Computed values

We ran r²SCAN on Bi₂OCl₃F (space group No. 2) and found that its magnetic moment is 0.00 μB per atom.

When MnF₃ (space group No. 20) is calculated with r2SCAN+U, the V/N is 11.7 A^3/atom. Experimentally, MnF3 (C2/c) has a volume of 12.55 Å³/atom (diffraction).

When 1T'''-MoS2 (space group P31m) is calculated with r2SCAN+rVV10, the V/N is 18.4 A^3/atom. Experimentally, MoS2 (R3m) has a volume of 17.61 Å³/atom (diffraction).

When AgLuTe2 (space group R-3m) is calculated with HSE06, the V/N is 28.6 A^3/atom.